crystal, space group, system, theory, remark, result, experimental value
InGa7Se7S, P3m1, +1.5% shear strain between [1-100] and [0001], LDA, -, harmonic mean of the directional hole effective masses 0.244 m_0, -
TiWV2O8, No. 6, -, TPSS, -, density of states within about 0.4 eV of the Fermi energy 0.344 states/eV per atom; spin polarization near the Fermi level 72.29 %; maximum atom-resolved spin moment 1.552 Bohr magnetons, -
Sn2Zr3Ca3C2, No. 115, -, PBEsol, -, density of states within about 0.2 eV of the Fermi energy 0.505 states/eV per atom, -
InKCs2I6, No. 225, "biaxial ε∥ = -2.4%, (001) plane", r2SCAN, -, calculated minimum direct band gap 1.729 eV, -
GaAuSeTe, -, atomically thin sheet, revPBE, doubtful, workfunction 4.54 eV, -
HfSrH6, No. 12, -, PET-MAD-S 1.6 (machine-learned potential), -, formation energy per atom -0.34 eV/atom, -
YNbMo2, P2/m, -, PBE, -, density of states within about 0.2 eV of the Fermi energy 1.039 states/eV per atom, -
CoSrSO2, No. 123, -, PET-OMat-S (machine-learned potential), -, c44 7.17 GPa; Hill-averaged Poisson ratio 0.386, -
W4N3, No. 139, pressure: 8 GPa, revTPSS, -, density of states within about 0.2 eV of the Fermi energy 0.713 states/eV per atom, -
chromium orthovanadate-III, -, uniaxial [001] strain of -1.5%, PET-OMat-S (machine-learned potential), -, volume 12.1 Å³/atom, unstrained CrVO4 (Cmcm): volume 11.38 Å³/atom (diffraction)
WZ gallium(III) arsenide, -, "+2% biaxial strain parallel to (10-10), zero out-of-plane strain", PBEsol, without LO-TO splitting, highest phonon wavenumber at q = 0 (without LO–TO splitting) 253 1/cm, "GaAs (P63mc): highest zone-centre phonon 267 cm⁻¹ (nanostructure, Raman scattering at room temperature)"
ordered Cd0.8Zn0.2Te, No. 44, -, optB88-vdW, -, harmonic mean of the directional hole effective masses 0.132 m_0, -
GeSiCSn, No. 156, "biaxial ε∥ = +0.8%, (0001) plane", r2SCAN, -, volume 18.8 Å³/atom, -
MoNi, P4/mmm, +1.6% biaxial strain in the (001) plane, LDA, -, lowest zone-center optical phonon frequency (negative if imaginary) 181.2 1/cm, -
In2PN, No. 160, pressure: 1 GPa, PBE, -, density of states within about 0.2 eV of the Fermi energy 0.122 states/eV per atom, -
YScAs2, P4/mmm, -, PW91, -, density of states within about 0.2 eV of the Fermi energy 0.115 states/eV per atom, -